DFT results

triclinic C18H28FeN14O2Se2 (P-1) | r2SCAN+rVV10 | B_0 18 GPa
tetragonal Ga3V4 (I4/mmm) | r²SCAN | B_0 113 GPa
triclinic FSe (P1) | r2SCAN+rVV10 | B_0 13 GPa
tetragonal PdPt3 (I4/mmm) | r²SCAN | B_0 241 GPa
monoclinic O8TiV3 (Cc) | r2SCAN+U | B_0 170 GPa
Cr-jarosite Cr3H6KO14S2 | r2SCAN+U | B_0 58 GPa
cubic ordered Sn0.5Ge0.5F3 (Fm-3m) | r²SCAN | B_0 58 GPa
cubic Al20Ti2Y (Fd-3m) | r²SCAN | B_0 95 GPa
orthorhombic CrMg2N4Sr (Pmn21) | r²SCAN | B_0 111 GPa
orthorhombic As4SeY5 (Immm) | r²SCAN | B_0 82 GPa
Na2ZrF6 (P21/c) | r²SCAN | B_0 46 GPa
orthorhombic F3MgNa (Cmcm) | r²SCAN | B_0 72 GPa; vs measured: bulk modulus 54 GPa (powder, high-pressure XRD equation of state extrapolated to zero pressure)
rhombohedral As4CdIn4S (R3m) | r2SCAN+rVV10 | B_0 60 GPa
La3ScIn4 (P4/mmm) | r²SCAN | B_0 55 GPa
Cu2AuSnSe4 (I-42m) | r²SCAN | B_0 66 GPa
orthorhombic B6Nb3Ti2 (Cmmm) | r²SCAN | B_0 259 GPa
SrMgCu2 (R-3m) | r²SCAN | B_0 43 GPa
rhombohedral Al7Ca2 (R-3m) | r²SCAN | B_0 65 GPa
trigonal F6HgNaRb (P312) | r²SCAN | B_0 22 GPa
tetragonal Ni12Sb3Si (P4/mmm) | r²SCAN | B_0 197 GPa
orthorhombic ordered Mg0.25Cd0.75O (Cmmm) | r²SCAN | B_0 151 GPa
Ni2FeRhO6 (R3) | r2SCAN+U | B_0 201 GPa
tetragonal CdO (P42/mnm) | r²SCAN | B_0 91 GPa; vs measured: CdO (Fm-3m): bulk modulus 147 GPa (powder, high-pressure X-ray diffraction)
tetragonal InOSc2Y (P4/mmm) | r²SCAN | B_0 98 GPa